Simulation summary

* RbAlS2 (C2/c): DFT (PBE) ρ 2.45 g/cm³, E$_{coh}$ per atom 3.90 eV/atom
* RbTlS (I-4m2): DFT (PBE) formation energy -0.65 eV/atom
* C49 ZrSi$_2$: DFT (PBE) atomic volume 16.8 Å^3/atom [measured: volume 16.71 Å³/atom (diffraction)]
* tetragonal AgPN$_2$ (I$\bar{4}$2d, #122): r2SCAN meta-GGA atomic volume 11.0 Å^3/atom
* orthorhombic RbCdAuSe$_2$ (Cmme, #67): r²SCAN+rVV10 atomic volume 28.5 Å^3/atom
* cubic KNa$_3$H$_4$ (Pm$\bar{3}$m, #221): r2SCAN meta-GGA ρ 1.42 g/cm³, ΔE vs. competing phases 53 meV per atom, E$_{coh}$ per atom 1.91 eV/atom
* orthorhombic TeO$_3$ (Fddd, #70): DFT (PBE) calculated smallest direct gap 2.00 eV
* Hf3Ni2IrAl3 (P-62m): r2SCAN meta-GGA formation energy -0.74 eV/atom
* Th2ScH6 (Immm): r²SCAN+rVV10 G 39 GPa, E-modulus 103 GPa
* rhombohedral MnNi$_3$Sb$_2$ (R$\bar{3}$m, #166): r²SCAN+rVV10 net magnetization 0.68 Bohr magnetons per atom
* orthorhombic LiMnFeO$_4$ (Pmn2$_1$, #31): r²SCAN+U calculated band gap 1.69 eV
* tetragonal LiCrN$_2$ (I$\bar{4}$2d, #122): r2SCAN meta-GGA formation energy -0.60 eV/atom
* orthorhombic RbHSe·H$_2$O (Cmc2$_1$, #36): r²SCAN+rVV10 atomic volume 17.4 Å^3/atom
* rhombohedral Lu$_3$IrO$_6$ (R$\bar{3}$, #148): r2SCAN meta-GGA ρ 10.28 g/cm³, ΔE vs. competing phases 72 meV per atom, E$_{coh}$ per atom 6.75 eV/atom
* rhombohedral VReCl$_6$ (R3, #146): r²SCAN+rVV10 ΔE vs. competing phases 25 meV per atom
* infinite-layer SrCuO$_2$: r²SCAN+rVV10 net magnetization 0.00 Bohr magnetons per atom